{"formula": "CuPt-ordered InGaP2", "xc": "GFN1-xTB (tight binding)", "volume [Å³/atom]": 24}
{"formula": "HfTiN2", "sg": "Pmmn", "case": "-1% biaxial strain in the (001) plane", "xc": "PBE", "volume [Å³/atom]": 11}
{"formula": "YInGa2O6", "sg": "Cm", "case": "-1.2% uniaxial strain along [100]", "xc": "PBE", "volume [Å³/atom]": 13}
{"formula": "Ge1 Se1 Sn1 Te1", "sg": "No. 26", "xc": "r2SCAN+rVV10", "volume [Å³/atom]": 28}
{"formula": "Au1 Ni1 Sn8", "sg": "No. 21", "case": "(001)-plane biaxial strain: -1%", "xc": "SevenNet-l3i5 (machine-learned potential)", "volume [Å³/atom]": 25}
{"formula": "Hf2 N4 Nb1 Zr1", "sg": "No. 65", "xc": "PET-OMAD-S (machine-learned potential)", "volume [Å³/atom]": 11}
{"formula": "Nb1 Re1 S8 V2", "sg": "No. 156", "xc": "PBE+D3(BJ)", "volume [Å³/atom]": 17}
{"formula": "Ge2 In2 O7", "sg": "No. 227", "case": "pressurized to 2 GPa", "xc": "PBEsol", "volume [Å³/atom]": 10, "measured": "Ge2 In2 O7 (C2/m) at ambient pressure: volume = 12.54 Å³/atom (diffraction)"}
{"formula": "Co3 Mn1", "sg": "No. 221", "case": "(001)-plane biaxial strain: +1%", "xc": "PBE", "remark": "doubtful", "volume [Å³/atom]": 10}
{"formula": "Pt3PdGe2Si2", "sg": "Pm", "case": "+0.8% uniaxial strain along [001]", "xc": "PET-MAD-S 1.6 (machine-learned potential)", "volume [Å³/atom]": 16}
{"formula": "GeSiO4", "sg": "Cmmm", "case": "+2.4% biaxial strain in the (001) plane", "xc": "PET-OMAD-S (machine-learned potential)", "volume [Å³/atom]": 9}
{"formula": "Au", "sg": "Im-3m", "xc": "PBEsol", "volume [Å³/atom]": 17, "measured": "Au (Fm-3m): volume = 16.88 Å³/atom (293 K, diffraction)"}
{"formula": "Ga4Se3S", "sg": "R3m", "case": "-1.6% biaxial strain in the (0001) plane", "xc": "PET-OMat-S+D3(BJ) (machine-learned potential)", "volume [Å³/atom]": 23}
{"formula": "Co5 Ni1 Ti4", "sg": "No. 123", "case": "(110)-plane biaxial strain: +1%", "xc": "r²SCAN", "remark": "doubtful", "volume [Å³/atom]": 13}
{"formula": "AsI3", "sg": "R-3", "case": "at 1 GPa", "xc": "LDA", "volume [Å³/atom]": 33, "measured": "AsI3 (R-3) at ambient pressure: volume = 40.19 Å³/atom (diffraction)"}
{"formula": "WCrO6", "sg": "P4cc", "xc": "r²SCAN", "volume [Å³/atom]": 13}
{"formula": "Ca1 Cu2 O4 Sr1", "sg": "No. 139", "case": "(001)-plane biaxial strain: -0.5%", "xc": "PBE", "volume [Å³/atom]": 13}
{"formula": "I2 P2 Sb1 Ta1", "sg": "No. 187", "case": "pressurized to 1.5 GPa", "xc": "PBE+D3(BJ)", "volume [Å³/atom]": 26}
{"formula": "Mo1 O6 W1", "sg": "No. 4", "case": "(001)-plane biaxial strain: -2%", "xc": "SevenNet-0 (machine-learned potential)", "volume [Å³/atom]": 14}
{"formula": "Nb1 Si4 Ti3", "sg": "No. 47", "xc": "PET-OMat-S (machine-learned potential)", "volume [Å³/atom]": 15}
{"formula": "Sn3GeO4", "sg": "Cm", "case": "at 4 GPa", "xc": "LDA", "volume [Å³/atom]": 15}
{"formula": "As2 In4 N1 P1", "sg": "No. 160", "xc": "GFN1-xTB (tight binding)", "volume [Å³/atom]": 25}
{"formula": "B1 Sc3 Tl1", "sg": "No. 221", "xc": "MS2", "volume [Å³/atom]": 21, "measured": "volume = 18.47 Å³/atom (diffraction)"}
{"formula": "Ge1 Si1 Ta2", "sg": "No. 25", "case": "+0.5% axial strain in the [010] direction", "xc": "PBE", "volume [Å³/atom]": 17}
{"formula": "A15 Ti3Au", "case": "(001)-plane biaxial strain: -0.8%", "xc": "r²SCAN", "volume [Å³/atom]": 16, "measured": "unstrained Ti3Au (Pm-3n): volume = 16.54 Å³/atom (diffraction)"}
{"formula": "Mo1 N2 V1", "sg": "No. 123", "case": "pressurized to 10 GPa", "xc": "PBEsol", "volume [Å³/atom]": 9}
{"formula": "Ba2 O6 Ti1 Zr1", "sg": "No. 123", "case": "(110)-plane biaxial strain: -1.6%", "xc": "PBE", "volume [Å³/atom]": 14}
{"formula": "Ag1 Al1 Ni2", "sg": "No. 216", "case": "pressurized to 6 GPa", "xc": "CHGNet 0.3.0 (machine-learned potential)", "volume [Å³/atom]": 13}
{"formula": "Sc4GaN5", "sg": "Immm", "xc": "r²SCAN", "volume [Å³/atom]": 11}
{"formula": "Si2 Ta3 Zr1", "sg": "No. 26", "case": "(001)-plane biaxial strain: +3%", "xc": "PBE", "volume [Å³/atom]": 18}
{"formula": "O3 Pb1 Ru1", "sg": "No. 221", "xc": "PBE", "volume [Å³/atom]": 13}
{"formula": "SnReS2Se2", "sg": "P3m1", "xc": "LDA", "volume [Å³/atom]": 20}